First-principles data

GeSi$_{13}$ (space group R3m)
functional: GGA-PBEsol
bulk modulus: 92 GPa

YRu$_2$GeP (space group I4mm)
functional: GGA-PBEsol
bulk modulus: 168 GPa

K2ScSbTe4 (space group P2/m)
functional: GGA-PBEsol
bulk modulus: 31 GPa

MoB2 (space group Pmmn)
functional: r²SCAN
bulk modulus: 294 GPa
experiment: MoB2 (R-3m): bulk modulus 314 GPa (powder, synchrotron XRD in diamond anvil cell to 24.1 GPa)

TaNb3Ru4 (space group Imm2)
functional: GGA-PBEsol
bulk modulus: 258 GPa

HfTa2WC4 (space group Pmm2)
functional: GGA-PBEsol
bulk modulus: 330 GPa

Pb$_4$GeSn$_3$ (space group Cmm2)
functional: LDA
bulk modulus: 41 GPa

Cs2TeF4Cl2 (space group I4/mmm)
functional: GGA-PBEsol
bulk modulus: 12 GPa

NiBiIn4 (space group P4/mmm)
functional: LDA
bulk modulus: 65 GPa

Zn$_2$Hg$_2$STe$_3$ (space group R3m)
functional: MACE-MPA-0 (machine-learned potential)
bulk modulus: 42 GPa

RbKPdBr$_4$ (space group Pmmm)
functional: PET-OMAD-S+D3(BJ) (machine-learned potential)
bulk modulus: 15 GPa

Co7Ge (space group Fm-3m)
functional: HSE
bulk modulus: 156 GPa